Computed values

| Formula | Space group | System | Method | Remark | Result | experiment |
|---|---|---|---|---|---|---|
| Ge1 Sn1 Te2 | C2/m, monoclinic | (11-20) surface plane, film 6.5 angstroms in thickness | PBEsol | doubtful: the cells may differ in a second way, such as a distortion that only some of them made, so their differences needn't come from the stated change | work function Φ 4.5 eV | - |
| Re2AlB2 | Cmmm | neutral Al vacancy, 25-atom cell, from the pure elements | PET-MAD-S 1.6 (machine-learned potential) | - | defect formation enthalpy ΔHf 1.1 eV | - |
| SbAs | R3m | - | PBE | - | V/N 27 Å³ per atom | SbAs (R-3m): volume 25.35 Å³/atom (diffraction) |
| C1 Hf1 N1 Zr1 | R3m, rhombohedral | phosphorus substitutional on carbon (P_C), 1 in every 7 substituted | r²SCAN | - | density of states N(E) averaged over approximately EF ± 0.4 eV 0.234 states/eV per atom | - |